Computed values

## hexagonal Sr₂CuZn₂Sb₃ (P6₃/mmc), under 0.5 GPa pressure
GAM results
mean atomic volume: 28.5 Å3/atom

## hexagonal LaCuGe (P6̄m2), (0001) plane strained biaxially by +1.5%
r2SCAN results
out-of-plane strain ε_⊥ for the (0001) orientation: -0.871 %

## orthorhombic Cd₃MgS₂Te₂ (Pmm2), (100) plane strained biaxially by +0.8%
PBEsol results
electron effective mass: 0.10 m_e

## monoclinic CoPdPt₆Ni₆ (Cm)
EAM (force field) results
remark: without LO-TO splitting
highest optical phonon frequency at Γ: 285 1/cm

## hexagonal MgHg₄S₅ (P6₃mc)
r2SCAN results
remark: doubtful: the gap is so narrow that the bands may be inverted
electron effective mass: 0.05 m_e

## trigonal Co₃Ag₆Sn₂Bi (P3m1)
HSE06 results
remark: doubtful
mean atomic volume: 18.7 Å3/atom

## triclinic CuMnO₂ (P1̄)
vdW-DF-cx results
largest atomic spin magnetic moment: 3.478 μB
measured: ordered moment 3.03 μB (triclinic low-temperature crednerite (C-1 setting), for Mn, 4 K, neutron powder diffraction)

## rhombohedral mercury
PBEsol results
remark: doubtful
mean Fermi speed: 13.60 10⁵ m/s

## rhombohedral In₄Ga₃P₅Bi₂ (R3m)
PET-OMat-S (machine-learned potential) results
formation enthalpy: 0.01 eV per atom

## trigonal Hg₃Zn₃SSe₅ (P3m1), (0001) plane strained biaxially by +3.6%, remaining dimensions unchanged
GAM results
strain energy E_s: 17.81 meV per atom
avg. in-plane stress (+ = tension): 2.760 GPa

## monoclinic Pb₂Zr₃O₈ (C2/m)
r2SCAN results
mean atomic volume: 16.0 Å3/atom

## trigonal Ba₃SrGe₂O₆ (P3̄m1), (101̄0) plane strained biaxially by +2%
rMS-RPBEl results
hole effective mass (harmonic mean over directions): 1.003 m_e

## orthorhombic SO₂ (sulfur dioxide) (Ima2)
HSE06 results
calculated density: 1.397 g/cm^3
nearest-neighbor distance averaged over all atoms: 1.422 Å
a-axis lattice constant: 8.506 Å
b-axis lattice constant: 15.56 Å
c: 4.603 Å
avg. 1NN shell distance (S site): 2.236 Å
measured: SO2 (phase not stated): density 1.928 g/cm³ (82 K)

## LiRhSi2O6 (R3)
SOGGA results
mean atomic volume: 8.4 Å3/atom

## Al2O3 (P63/mmc)
PBEsol results
mean atomic volume: 9.1 Å3/atom
measured: Al2O3 (R-3c): volume 8.49 Å³/atom (diffraction)

## orthorhombic Cu₂MnTiS₄ (Fmm2)
HSE06 results
formation enthalpy: -0.97 eV per atom